{"compound": "LaCuOSe", "space_group": "P4/nmm", "system": "(001)-plane biaxial strain: +3%", "method": "GGA-PBEsol", "remark": "without LO-TO splitting", "highest Γ-point phonon frequency [cm^-1]": 412}
{"compound": "CrF2", "space_group": "P21/c", "system": "+2.4% biaxial strain in the (100) plane", "method": "CHGNet 0.3.0+D3(BJ) (machine-learned potential)", "atomic volume [Å^3/atom]": 13.1, "measured": "unstrained CrF2 (P21/c): volume 12.96 Å³/atom (diffraction)"}